Cs3 Pd2 Rb1 Se1 Te3 (space group #1)
functional: r2SCAN
mean atomic volume: 37 A^3/atom

SrS2 (space group Immm)
functional: LC-ωPBE
mean atomic volume: 26 A^3/atom

Mg1 O2 Zn1 (space group #12), pressure: 2.5 GPa
functional: PET-MAD-S 1.6 (machine-learned potential)
mean atomic volume: 9 A^3/atom

C1 Ni2 (space group #140)
functional: PBEsol
mean atomic volume: 8 A^3/atom

Ca2 La4 Pd3 Pt3 (space group #139)
functional: PBEsol
mean atomic volume: 23 A^3/atom

K1 Rb3 S2 (space group #115)
functional: r2SCAN
mean atomic volume: 38 A^3/atom

ZrPtSn (space group F-43m)
functional: HSE06
mean atomic volume: 21 A^3/atom

Sn2Si3 (space group Imm2)
functional: r²SCAN+rVV10
mean atomic volume: 25 A^3/atom

Y2AgAuS4 (space group Pm)
functional: HSE06
mean atomic volume: 24 A^3/atom

Al1 Ga4 Sr1 (space group #191)
functional: AM05
mean atomic volume: 20 A^3/atom

Pd1 S4 Sn1 (space group #12)
functional: LDA
mean atomic volume: 19 A^3/atom

As1 Ga4 P3 (space group #156)
functional: SCAN+rVV10
mean atomic volume: 21 A^3/atom

dhcp Cu
functional: MEAM (force field)
mean atomic volume: 12 A^3/atom
lab value: Cu (Fm-3m): volume = 11.50 Å³/atom (diffraction)

GeZr2S3Se3 (space group P3m1)
functional: LDA
mean atomic volume: 21 A^3/atom

Cs2 F4 Zn1 (space group #139)
functional: r2SCAN
mean atomic volume: 19 A^3/atom

Ga2 S2 Te2 Zn1 (space group #1)
functional: PBEsol+U
mean atomic volume: 25 A^3/atom

Rh3 Zr1 (space group #166)
functional: r2SCAN
mean atomic volume: 15 A^3/atom
lab value: Rh3 Zr1 (Pm-3m): volume = 14.68 Å³/atom (diffraction)

Au1 Cu1 I4 Rb1 Tl1 (space group #5), -1% [100] uniaxial strain
functional: HSE06
mean atomic volume: 43 A^3/atom

Na2 O1 (space group #136)
functional: r2SCAN
mean atomic volume: 16 A^3/atom
lab value: Na2 O1 (Fm-3m): volume = 14.25 Å³/atom (diffraction)

Lu2Se3 (space group R-3c)
functional: HSE06
mean atomic volume: 27 A^3/atom

Al1 Ga1 P2 (space group #8)
functional: SevenNet-0 (machine-learned potential)
mean atomic volume: 21 A^3/atom

Cd1 Mg2 O3 (space group #164), pressure: 4 GPa
functional: HSE12
mean atomic volume: 10 A^3/atom

Al2 Ca3 Te6 (space group #146), (0001)-plane biaxial strain: -2%
functional: PBEsol
mean atomic volume: 35 A^3/atom

BeZn2Se3 (space group Imm2)
functional: BLYP+U
mean atomic volume: 23 A^3/atom